DFT results

rhombohedral Cu3Na2KP2 [R-3m, rhombohedral] / r2SCAN / magnetic moment per atom: 0.00 μ_B/atom
tetragonal Os2LaP2 [I4/mmm, tetragonal] / PBE / formation energy: -0.78 eV/atom
monoclinic LaK6Sb3 [C2/m, monoclinic] / r2SCAN+rVV10 / volume: 41.2 Å3/atom
orthorhombic FeLuLa2O6 [Cmc2_1, orthorhombic] / r2SCAN (remark: the magnetic order is undecided) / magnetic moment per atom: 0.50 μ_B/atom
orthorhombic Rh2SrB2 [Fddd, orthorhombic] / r2SCAN / ρ: 6.94 g/cm^3 / E_hull (compound itself excluded from the hull): -38 meV atom⁻¹ / energy of cohesion: 5.66 eV/atom / density of states at the Fermi level: 0.18 per eV per atom
rhombohedral Ir3Ce [R-3m, rhombohedral] / PBE / ρ: 16.45 g/cm^3 / E_hull (compound itself excluded from the hull): -14 meV atom⁻¹ / energy of cohesion: 7.20 eV/atom / density of states at the Fermi level: 0.92 per eV per atom
tetragonal nickel subsulphide (Ni3S2) [P-42_1m, tetragonal] / r2SCAN / formation energy: -0.39 eV/atom; vs measured: Ni3S2 (R32): formation enthalpy = -202.9 kJ/mol (298 K)
monoclinic VP2O7 [P2_1/c, monoclinic] / r2SCAN+U / volume: 10.6 Å3/atom; vs measured: VP2O7 (P21): volume = 12.38 Å³/atom (diffraction)